Calculated properties

LaSc₂N₃ (lanthanum scandium nitride) (P3̄m1, #164); PET-OMat-S (machine-learned potential); B_0 155 GPa
ordered W₀.₅Mo₀.₅O₃ (Cmm2, #35), -3% strain applied along the [001] axis; PET-OMAD-S (machine-learned potential); strain energy 3.775 meV atom⁻¹; uniaxial normal stress (compression negative) -2.502 GPa
P2 Pb1 Si1 (R3m, #160); r2SCAN+rVV10; E_f 0.01 eV per atom
SrCd₄S₅ (strontium cadmium sulfide) (R3̄m, #166); PBEsol; V/N 21.0 A^3/atom
MnZnCl2Br2 (C2/m), on the lattice of MnNiCl2Br2; PBE; magnetic moment per atom 0.83 μ_B/atom
InBPAs (Pm); LDA; computed band-gap energy 0.00 eV
Ni₂PtPd intermetallic (C2/m, #12), under biaxial strain of -3% in the (001) plane, other dimensions fixed; EAM (force field); strain energy 34.30 meV atom⁻¹; average in-plane stress (σ_xx + σ_yy)/2 (tensile > 0) -15.43 GPa
γ-MgH2 (Pbcn), +2% biaxial strain in the (001) plane, other dimensions held; PBE (remark: without LO-TO splitting); highest Γ-point phonon frequency 1402 1/cm
CuMnO₂ (copper manganese oxide) (P1̄, #2); LDA; magnetic moment per atom 0.00 μ_B/atom
InGaNAs (Pmm2); PET-OMat-S (machine-learned potential); lowest zone-center optical phonon frequency (negative if imaginary) 88.06 1/cm
ordered Ta₀.₅Nb₀.₅P (P3m1, #156); PBEsol; V/N 15.7 A^3/atom
BaMgSe₂ (barium magnesium selenide) (R3̄m, #166); MACE-MPA-0 (machine-learned potential); G_Hill 18.65 GPa; aggregate Young's modulus Y (VRH) 49.50 GPa; c11 67.78 GPa; c12 41.34 GPa; c13 32.07 GPa; c33 83.43 GPa
HfSe2, sheet; HSE06; computed band-gap energy 1.10 eV
BiSbSe2Te (R3m), +2.4% biaxial strain in the (0001) plane, other dimensions held; r2SCAN+D3(BJ); computed band-gap energy 0.57 eV [measured: unstrained BiSbSe2Te (phase not stated): band gap = 0.3 eV (single crystal, approximate, bulk gap of topological insulator)]
NiTiO₃ (nickel titanium oxide) (R3c, #161), under biaxial strain of +1% in the (0001) plane; PBE; maximum local spin moment 1.440 μB; strain energy 1.677 meV atom⁻¹; average in-plane stress (σ_xx + σ_yy)/2 (tensile > 0) 2.871 GPa [measured: unstrained NiTiO3 (R-3): ordered moment = 2.3 μB (for Ni, neutron diffraction)]
InSe (indium selenide) (I4/mcm, #140); PET-OMAD-S (machine-learned potential); V/N 26.4 A^3/atom
beta-Ag₂Te, under biaxial strain of -0.75% in the (001) plane; PBEsol; V/N 21.7 A^3/atom [measured: unstrained Ag2Te (P21/c): volume = 22.56 Å³/atom (297 K, diffraction)]
wurtzite AlSb (P6₃mc, #186), under biaxial strain of +0.75% in the (0001) plane; PBEsol; strain along the (0001) plane normal -0.364 %
BaFe2HfO6 (P4/mmm); PBEsol (remark: doubtful); V/N 10.6 A^3/atom
Al3 As2 P1 (I4̄m2, #119), -0.75% strain applied along the [100] axis; PET-OMat-S (machine-learned potential); strain energy 0.430 meV atom⁻¹; uniaxial normal stress (compression negative) -0.825 GPa
YAlO3 (R-3c), +1.5% biaxial strain in the (0001) plane; PBEsol; computed direct band gap 4.858 eV
ScN (scandium nitride) (P6₃/mmc, #194), atoms initially in the NiAs-type arrangement; PET-OMAD-S (machine-learned potential); G_Hill 131.4 GPa; aggregate Young's modulus Y (VRH) 320.9 GPa; total energy with respect to the NaCl-type structure 366.5 meV atom⁻¹; isotropic Poisson ratio (VRH) 0.221; longitudinal sound velocity v_l (polycrystalline) 9.288 km s⁻¹; transverse elastic wave velocity in the polycrystal 5.558 km s⁻¹
BaCu3Ga4 (P4/mmm), +1.5% biaxial strain in the (001) plane; PBE; near-Fermi-level density of states (DOS, window half-width ≈ 0.2 eV) 0.453 states/eV per atom; strain energy 2.431 meV atom⁻¹; average in-plane stress (σ_xx + σ_yy)/2 (tensile > 0) 1.298 GPa
ordered CuCl₀.₅I₀.₅ (P3m1, #156); PBEsol (remark: without LO-TO splitting); highest Γ-point phonon frequency 239 1/cm